Simulation summary

## full-Heusler VRu2Ga
DFT-LDA results
volume: 12.9 Å³ per atom

## CdO [P63mc]
DFT (PBEsol) results
remark: without LO-TO splitting
top optical phonon: 457 cm⁻¹
experiment: CdO (rocksalt, Fm-3m): highest zone-centre phonon 262 cm⁻¹ (infrared measurements)

## ordered Mg0.4Hg0.6Se0.6Te0.4 [R3m], -3% biaxial strain in the (0001) plane
PET-OMAD-S+D3(BJ) (machine-learned potential) results
volume: 28.2 Å³ per atom

## ordered Cs0.5Na0.5CdSb [P-3m1]
SevenNet-l3i5 (machine-learned potential) results
shear modulus (Hill average): 9.26 GPa
Young's modulus (Hill average): 23.73 GPa
elastic constant C11: 41.89 GPa
elastic constant C12: 19.08 GPa
elastic constant C13: 9.55 GPa
elastic constant C33: 19.13 GPa

## Ag2Si [P4/nmm]
LAK results
volume: 18.6 Å³ per atom

## TiCuZnIn [F-43m]
hybrid DFT (HSE06) results
mean Fermi velocity: 4.174 10⁵ m/s
shear modulus (Hill average): 36.32 GPa
Young's modulus (Hill average): 98.14 GPa
elastic constant C11: 137.1 GPa
elastic constant C12: 96.22 GPa
elastic constant C44: 53.32 GPa

## K2Tl3InBr6 [C2], +1% biaxial strain in the (001) plane
DFT (r2SCAN) results
lattice constant a: 8.214 Å
lattice constant b: 14.31 Å
lattice constant c: 8.037 Å
density: 4.809 g/cm³
mean distance to the nearest neighbour: 3.307 Å
shortest distance from Br to its first shell of neighbours: 3.292 Å

## scheelite LuNbO4 [I41/a]
PBEsol+DMFT results
largest lasting moment of a d shell in the paramagnet: 0.000 μB
largest instantaneous moment of a d shell: 1.377 μB

## SrMg2As2 [P-3m1]
PET-OMAD-S (machine-learned potential) results
volume: 24.5 Å³ per atom

## ordered TiTaSi0.25Ge0.75 [Amm2], on the lattice of Zr4Ta4SiGe3
hybrid DFT (HSE06) results
density of states within about 0.4 eV of the Fermi level: 0.457 states/eV per atom

## Sn2Ge5Pb [R3m]
DFT (r2SCAN) results
volume: 28.2 Å³ per atom

## CdSnO3 [P21/m]
WC results
bulk modulus: 109 GPa
experiment: CdSnO3 (phase not stated): bulk modulus 185 GPa